Calculations on vacancy-ordered double perovskite cesium tellurium bromide in Fm-3m with PBEsol+SOC yield a harmonic mean of the directional hole effective masses of 1.945 m_0. With HSE, we obtain for wurtzite boron nitride (under +1.12% shear between [1-100] and [11-20]) (remark: without LO-TO splitting) a highest optical phonon frequency at Γ of 1156 cm⁻¹. As measured, unstrained BN (hexagonal, AA' stacking, P63/mmc) has a highest zone-centre phonon of 1367 cm⁻¹ (infrared spectroscopy). With r²SCAN+rVV10, we obtain for ordered ZrS0.5Se0.5Te in P3m1 ((0001) biaxial strain, ε = -3%) an electronic density of states near the Fermi level (within about 0.2 eV) of 0.225 states/eV per atom, a strain energy of 18.01 meV per atom and a mean biaxial stress (tension positive) of -3.499 GPa. Calculations on ScHf2N in Cmmm (cell parameters taken from ScTi2N) with GGA-PBEsol yield a theoretical VBM–CBM gap of 0.00 eV. Calculations on Ba2GaVO6 in Fm-3m with r²SCAN yield an E_form of -2.73 eV atom⁻¹. With GGA-PBEsol, we obtain for MgAg2SiSe4 in I-42m a theoretical minimum direct band gap of 0.709 eV. With GGA-PBEsol, we obtain for HfNF in R-3m a theoretical minimum direct band gap of 2.426 eV. With r²SCAN, we obtain for Pt5Zn in P4/mmm an electronic density of states near the Fermi level (within about 0.2 eV) of 1.169 states/eV per atom, a direction-averaged Drude plasma frequency of 6.563 eV, an in-plane Drude plasma frequency of 7.293 eV, a bare c-axis plasma frequency ωp,c of 4.782 eV, a mean ρ0 × λ over crystal directions of 6.558 10⁻¹⁶ Ω m² and a basal-plane ρλ of 5.495 10⁻¹⁶ Ω m². With GGA-PBEsol, we obtain for W3Zn2CdAl6 in Fmmm (remark: doubtful: it relaxed to a cell whose proportions differ from the given one's by over 8%) an average volume per atom of 15.0 Å³/atom. With r²SCAN, we obtain for Nb4Rh4Ga2BiSb in I-4 (cell parameters taken from Nb4Co4Ga2BiSb) (remark: without LO-TO splitting) a highest optical phonon frequency at Γ of 315 cm⁻¹. Calculations on Zr2TiS3H3Br3 in Cm with rVV10 yield a bulk elastic modulus of 47 GPa. Calculations on Rb2CdI3Cl in Immm with GGA-PBEsol yield an average electron effective mass of 0.43 m_0. With MACE-MPA-0 (machine-learned potential), we obtain for Ba3GeO5 in P-43m a bulk elastic modulus of 68 GPa. Calculations on tetraphosphorus triselenide in R-3m with optB86b-vdW (remark: doubtful: it includes the strain energy of another functional's geometry) yield an E_form of 0.08 eV atom⁻¹. With GGA-PBEsol, we obtain for MnCo2AgN in P4/mmm an average volume per atom of 11.0 Å³/atom. With HISS+SOC, we obtain for Hf2ZrPbSe8 in P3m1 a theoretical minimum direct band gap of 1.089 eV.